Calculated properties

compound; space group; case; method; computed band gap [eV]; measured
orthorhombic InSbSe3; Cmc2_1; -; HISS; 0.91; InSbSe3 (Pnma): band gap 0.92 eV (optical measurement)
trigonal BaSb2O6; P-31m; -; DFT-LDA; 3.26; -
(101)-oriented tetragonal Mg4CaBa5 surface; P4/mmm; 12.6 Å slab; HSE; 0.00; -
monoclinic Bi2Mg2Sr; C2/m; -; HISS; 0.68; -
orthorhombic LaTiO3; Pnma; (100) surface, 11.2 Å film; HISS; 0.00; bulk LaTiO3 (orthorhombic perovskite, Pnma): band gap 0.2 eV (Mott gap)
CrNi5; P-62m; -; DFT-LDA; 0.00; -
Ti4CrGa3; I4/mmm; (100) surface, 4.3 Å film; HSE; 0.00; -
(110)-oriented tetragonal Ir2TaTi surface; P4/mmm; 6.1 Å slab; HSE; 0.00; -